Simulation summary

Task: estimate the r²SCAN result for the point defect Li$_\text{Zn}$ (4-fold site) in orthorhombic Zn$_{2}$VO$_{4}$ (Imma) (1 in 8).
Answer: substitution energy -0.7 eV

Q: What does vdW-DF3-opt2 give for the rhombohedral Hf$_{2}$PSe (11$\bar{2}$0) surface (R3m) (7.2 Å film)?
A: The theoretical E$_{g}$ is 0.0 eV.

Q: What does PBEsol give for the hexagonal La$_{3}$MnGa$_{3}$Ge$_{2}$ (10$\bar{1}$0) surface (P$\bar{6}$2m) (18.7 Å film) (remark: not the ground state)?
A: The surface energy σ is 1.1 J/m2.

Task: estimate the BEEF-vdW result for orthorhombic TaNbW$_{6}$ (Imm2).
Answer: DOS within ~0.2 eV of E$_{F}$ 0.361 states/eV per atom

Task: estimate the HSE06 result for the neutral point defect v$_\text{Y}$ in cubic YRuIn$_{3}$ (Pm$\bar{3}$m) (30-atom cell).
Answer: DOS within ~0.4 eV of E$_{F}$ 0.385 states/eV per atom

Task: estimate the r2SCAN+D3(BJ) result for monoclinic Ti$_{3}$Te$_{2}$Se (C2/m).
Answer: volumetric mass density 6.234 g/cc, average nearest-neighbor distance ⟨d$_{NN}$⟩ 2.661 Å, length of lattice vector a 14.83 Å, cell length b 4.941 Å, unit-cell edge length c 6.945 Å and conventional unit cell angle β 90.31 deg

Q: What does MS1 give for the (110) surface of MgCN2 (I-42d) (9.5 Å film) (remark: doubtful: the cells may differ in a second way, such as a distortion that only some of them made, so their differences needn't come from the stated change)?
A: The E$_{vac}$ − E$_{CBM}$ is 2.0 eV.

Task: estimate the HSEsol result for monoclinic LaY$_{2}$Ni$_{4}$Zn$_{2}$ (C2/m).
Answer: DOS within ~0.4 eV of E$_{F}$ 0.475 states/eV per atom

Q: What does r²SCAN give for the point defect Mg$_\text{Ti}$ (13-fold site) in tetragonal Ti$_{3}$FeIr$_{2}$ (P4/mmm) (16.7% Mg)?
A: The DOS within ~0.4 eV of E$_{F}$ is 0.608 states/eV per atom.

Q: What does PBEsol give for trigonal In$_{3}$Cu$_{2}$Co$_{2}$Sb$_{3}$ (P3m1)?
A: The DOS within ~0.2 eV of E$_{F}$ is 0.478 states/eV per atom, the G$_{H}$ is 36.48 GPa, the Young's modulus (Voigt–Reuss–Hill average) is 96.71 GPa, the elastic stiffness c11 is 139.7 GPa, the elastic stiffness c12 is 82.28 GPa and the elastic stiffness c13 is 67.42 GPa.

Task: estimate the r2SCAN+D4 result for the trigonal SrLaZn$_{2}$Si$_{2}$ (11$\bar{2}$0) surface (P$\bar{3}$m1) (10.5 Å film).
Answer: work function 3.4 eV

Task: estimate the GLLB-SC result for orthorhombic SrCaSeS$_{3}$ (Aem2).
Answer: directional harmonic mean hole mass ⟨1/m$_{h}$*⟩⁻¹ 0.559 m0

Q: What does PBEsol give for the (100) surface of NaAg2Cl3 (I4/mmm) (7.8 Å film)?
A: The E$_{vac}$ − E$_{CBM}$ is 3.7 eV.

Task: estimate the MGGAC result for trigonal LiRhSe$_{2}$ (P$\bar{3}$m1).
Answer: E$_{onset}$ (α = 10 μm⁻¹) 1.587 eV, optical reflectance for 589 nm light 37.52 %, imaginary refractive index (589 nm) 1.399 and refractive index n (λ = 193 nm) 2.009

Q: What does r²SCAN give for Sn3Si2CGe4 (C2)?
A: The ⟨d$_{NN}$⟩ for Si is 1.918 Å and the ⟨d$_{NN}$⟩ for Sn is 2.385 Å.

Task: estimate the HSE06 result for the point defect Se$_\text{N}$ in hexagonal MgMoN$_{2}$ (P6$_{3}$/mmc) (1 in 16).
Answer: theoretical E$_{LUMO}$ − E$_{HOMO}$ 0.000 eV

Q: What does HSE06 give for trigonal Ge$_{11}$Si$_{5}$ (P3m1)?
A: The theoretical largest gap near E$_{F}$ is 0.684 eV and the theoretical E$_{LUMO}$ − E$_{HOMO}$ is 0.684 eV.

Q: What does LDA give for the point defect Hg$_\text{Ga}$ in rhombohedral GaS (R$\bar{3}$m) (1 in 14)?
A: The theoretical largest gap near E$_{F}$ is 1.034 eV and the theoretical E$_{LUMO}$ − E$_{HOMO}$ is 0.000 eV.
As measured, GaS (3-layer polytype, R-3m) has a band gap of 2.55 eV (film, room-temperature photoluminescence).

Task: estimate the PBEsol result for a neutral Zn vacancy (next to 4 Ir and 8 Zn) in Ir2CuZn5 (I4/mmm) (32-atom cell, from the pure elements).
Answer: E$_{f}$ 1.0 eV

Q: What does HSE06 give for the (110) surface of GeSiC (I41md) (4.7 Å film)?
A: The E$_{vac}$ − E$_{VBM}$ is 4.0 eV.

Q: What does N12 give for the point defect Y$_\text{Sc}$ in tetragonal ScNi$_{2}$Ge$_{2}$ (I4/mmm) (1 in 5)?
A: The DOS within ~0.4 eV of E$_{F}$ is 0.676 states/eV per atom.

Task: estimate the r²SCAN result for a neutral Ag vacancy in Mg3Pd2Ag3 (P-62m) (24-atom cell, from the pure elements).
Answer: E$_{f}$ 0.9 eV

Task: estimate the TASK result for triclinic Al$_{3}$PAsSb (P1).
Answer: theoretical largest gap near E$_{F}$ 1.532 eV and theoretical E$_{LUMO}$ − E$_{HOMO}$ 1.532 eV

Task: estimate the PBEsol+SOC result for As substituting for Al in NiAl2O4 (Fd-3m) (25% As).
Answer: DOS within ~0.4 eV of E$_{F}$ 0.426 states/eV per atom, total magnetic moment per cell 3.948 μ_B, highest spin moment of any atom 1.480 μ_B and maximum absolute m$_{orb}$ over all atomic sites 0.199 μ_B